formula	symmetry	system	theory	result	measured
BiSb (bismuth antimonide)	R3m	+3% (11-20) biaxial strain	PBEsol	lattice constant a 4.514 angstrom; lattice parameter c 11.71 angstrom; density 8.169 g/cm3; mean NN distance 3.011 angstrom; minimum first-shell distance around Sb 3.011 angstrom; distance from Sb to its farthest first-shell neighbor 3.563 angstrom	unstrained BiSb (R-3m): density = 8.392 g/cm³ (284.15 K, specific gravity of Bi-Sb alloy)
TiSi (titanium monosilicide)	Cmmm	+1.5% (001) biaxial strain	PBE	lattice constant a 3.698 angstrom; b-axis length 4.291 angstrom; lattice parameter c 3.756 angstrom; density 4.233 g/cm3; mean NN distance 2.635 angstrom; minimum first-shell distance around Ti 2.635 angstrom	unstrained TiSi (yeite, FeB type, Pnma): density = 4.24 g/cm³ (single crystal, calculated from EBSD cell and empirical formula)
MoNbSe4	P-6m2	+1.6% biaxial strain in the (0001) plane	PBE+D3(BJ)	lattice constant a 3.403 angstrom; lattice parameter c 12.51 angstrom; density 6.681 g/cm3; mean NN distance 2.572 angstrom; minimum first-shell distance around Se 2.553 angstrom; distance from Se to its farthest first-shell neighbor 2.590 angstrom	-
rhombohedral nickel monoselenide	-	-	rev-vdW-DF2	lattice constant a 9.953 angstrom; lattice parameter c 3.329 angstrom; density 7.203 g/cm3; mean NN distance 2.372 angstrom; smallest separation between any nickel atom and another atom 2.372 angstrom	a = 10.007, c = 3.333 Å (γ, millerite type, hexagonal axes, X-ray powder diffraction), density = 7.23 g/cm³ (mäkinenite)
InSb (indium monoantimonide)	-	-1% [111] uniaxial strain	r²SCAN	lattice constant a 6.545 angstrom; density 5.605 g/cm3; mean NN distance 2.827 angstrom; minimum first-shell distance around In 2.827 angstrom; distance from In to its farthest first-shell neighbor 2.837 angstrom; average lateral strain 0.260 %	unstrained InSb (F-43m): density = 5.775 g/cm³ (298 K); unstrained InSb (zincblende, F-43m): a = 6.479 Å
Ga3AlO6	R3	+1.2% uniaxial strain along [1-100]	PBEsol	lattice constant a 4.987 angstrom; lattice parameter c 13.31 angstrom; density 5.820 g/cm3; mean NN distance 1.907 angstrom; minimum first-shell distance around Ga 1.917 angstrom; distance from Ga to its farthest first-shell neighbor 2.120 angstrom	-
Hf3CN2	P6322	+2.4% (0001) biaxial strain	r²SCAN	lattice constant a 5.612 angstrom; lattice parameter c 5.417 angstrom; density 12.93 g/cm3; mean NN distance 2.309 angstrom; minimum first-shell distance around C 2.308 angstrom; distance from C to its farthest first-shell neighbor 2.308 angstrom	-
Cu2S (dicopper sulfide)	I41/amd	+2.25% (001) biaxial strain	PBEsol	lattice constant a 7.009 angstrom; lattice parameter c 3.681 angstrom; density 5.846 g/cm3; mean NN distance 2.231 angstrom; minimum first-shell distance around S 2.231 angstrom; distance from S to its farthest first-shell neighbor 2.231 angstrom	unstrained Cu2S (orthorhombic): density = 5.6 g/cm³ (298 K)
NaMnGaF6	P-31c	-	PBE+U	lattice constant a 5.398 angstrom; lattice parameter c 9.149 angstrom	-
ScTe (scandium monotelluride)	P63/mmc	+1% [0001] uniaxial strain	r²SCAN	lattice constant a 4.120 angstrom; lattice parameter c 13.90 angstrom; density 5.607 g/cm3; mean NN distance 2.926 angstrom; minimum first-shell distance around Te 2.905 angstrom; distance from Te to its farthest first-shell neighbor 2.988 angstrom	unstrained ScTe (P63/mmc): a = 4.097, c = 13.602 Å (293 K, diffraction); unstrained ScTe (hexagonal, P63/mmc): density = 5.65 g/cm³ (298 K)
PtCoNi2Ge2Si2	Pm	-1% biaxial strain in the (010) plane	PBEsol	lattice constant a 5.228 angstrom; b-axis length 3.462 angstrom; lattice parameter c 5.759 angstrom; density 9.127 g/cm3; mean NN distance 2.307 angstrom; minimum first-shell distance around Ni 2.268 angstrom	-
NaLaTi2O6 (sodium lanthanum titanate)	Fm-3m	-	r²SCAN	lattice constant a 7.750 angstrom; density 5.046 g/cm3; mean NN distance 2.098 angstrom; minimum first-shell distance around O 1.937 angstrom; distance from O to its farthest first-shell neighbor 1.937 angstrom	-